First-principles data

Within r²SCAN+D3(BJ), Sn₄S₇Se [P3m1, #156] is found to have a calculated electronic band gap of 0.97 eV.

Within revPBE, the cesium bromide CsBr [Fm3̄m, #225] (on the lattice of CsCl) is found to have a calculated electronic band gap of 4.96 eV. As measured, unstrained CsBr (Pm-3m) has a band gap of 7.3 eV.

Within HSE06@PBE, CdHF [F4̄3m, #216] is found to have a calculated electronic band gap of 3.29 eV.

the strontium titanium lead oxide Sr₂TiPbO₆ [P4/mmm, #123] (at 6 GPa) was studied in DFT-PBE (remark: doubtful), where its calculated electronic band gap equals 0.43 eV.

Within PBE+D3(BJ), W2V2S5Te3 [Cm] (+2.4% biaxial strain in the (100) plane, other dimensions held) is found to have a calculated electronic band gap of 0.00 eV.

the copper chromium oxide CuCr₂O₃ [C2/m, #12] was studied in DFT-HSE06, where its calculated electronic band gap equals 1.86 eV.

the titanium sulfide TiS [R3̄m, #166] (on the lattice of MnS) was studied in DFT-PBE, where its calculated electronic band gap equals 0.00 eV.

SnGeSi4 [Imm2] was studied in TASK, where its calculated electronic band gap equals 0.70 eV.

Within DFT (LDA), the lead zirconium oxide PbZrO₃ [Amm2, #38] (+1% biaxial strain in the (010) plane, other dimensions held) is found to have a calculated electronic band gap of 2.60 eV.

the copper scandium tungsten oxide CuScW₂O₈ [P2, #3] was studied in DFT-PBEsol, where its calculated electronic band gap equals 0.89 eV.

In₃P₂N [Cmc2₁, #36] was studied in HSE06@PBE, where its calculated electronic band gap equals 1.04 eV.

eta-Fe₂C (no spin) was studied in DFT-PBE, where its calculated electronic band gap equals 0.00 eV.

Ag₄AuCuSn₂ intermetallic [Amm2, #38] (on the lattice of Ni4AuCuSn2) was studied in DFT-r2SCAN, where its calculated electronic band gap equals 0.00 eV.

CdIn2Se2Te2 [Ama2] was studied in HSE06@PBE, where its calculated electronic band gap equals 0.79 eV.

Ti₂N₂O [Cc, #9] (-3.6% biaxial strain in the (001) plane) was studied in DFT (LDA), where its calculated electronic band gap equals 1.48 eV.

zinc blende GaN [F4̄3m, #216] (at 4 GPa) was studied in GW (G0W0 from PBE), where its calculated electronic band gap equals 2.79 eV. As measured, GaN (zincblende, F-43m) at ambient pressure has a band gap of 3.3 eV (low temperature).

Within DFT (LDA), HfTa2TiSi4 [Pmmm] (at 10 GPa) is found to have a calculated electronic band gap of 0.00 eV.

Ag2PbSnSe4 [I-4] (+3.38% shear strain between [110] and [001]) was studied in HSE06@PBE, where its calculated electronic band gap equals 1.13 eV.

Within DFT-HSE06, the gallium aluminum arsenide Ga₃AlAs₄ [Pm, #6] is found to have a calculated electronic band gap of 1.24 eV. Measurements on Ga0.75Al0.25As (alloy, F-43m) find a band gap of 1.81 eV (film, 300 K, direct, reflectivity).

Within DFT-PBEsol, the tantalum iridium silicide TaIrSi₂ [Pmn2₁, #31] is found to have a calculated electronic band gap of 0.00 eV.

w-BN was studied in AM05, where its calculated electronic band gap equals 5.02 eV. In experiments on BN (phase not stated), the band gap is 6.4 eV (300 K, indirect).

Ge₅S₂Se₃ [C2/m, #12] (at 1.5 GPa) was studied in DFT-PBE, where its calculated electronic band gap equals 0.00 eV.

Ca₂Sc₂CAs₂ [P6̄m2, #187] (+2.4% uniaxial strain along [0001]) was studied in DFT-HSE06, where its calculated electronic band gap equals 0.00 eV.

Within DFT-r2SCAN, the yttrium scandium gallium nitride Y₂ScGaN₄ [P4mm, #99] (on the lattice of Y2ScInN4) is found to have a calculated electronic band gap of 0.92 eV.

Pb₃Zn₂SeTe₄ [C2/m, #12] (+0.8% uniaxial strain along [100]) was studied in DFT-PBE, where its calculated electronic band gap equals 0.34 eV.

Within DFT-HSE06, the tin oxide SnO₂ [P4₂/mnm, #136] (on the lattice of WO2) is found to have a calculated electronic band gap of 3.40 eV. Experimentally, unstrained SnO2 (rutile, P42/mnm) has a band gap of 3.59 eV (direct forbidden).

Within PBE+D3(BJ), the bismuth scandium oxide BiScO₃ [Pmm2, #25] is found to have a calculated electronic band gap of 0.62 eV.

CrWN2 [P-6m2] was studied in SCAN, where its calculated electronic band gap equals 0.00 eV.

LiMg₂Sn intermetallic [Cm, #8] was studied in DFT-PBE, where its calculated electronic band gap equals 0.00 eV.

MgSiO3 [Cm] was studied in TASK, where its calculated electronic band gap equals 3.40 eV. In the lab, MgSiO3 (enstatite, Pbca) shows a band gap of 8.8 eV (300 K, normal-incidence specular reflectance).

Within DFT (LDA), WSTe [P63mc] is found to have a calculated electronic band gap of 0.58 eV.

paraelectric LiNbO3 [R-3c] was studied in HSE06@PBE, where its calculated electronic band gap equals 4.54 eV. When LiNbO3 (R3c) is measured, the band gap is 4.0 eV (approximate).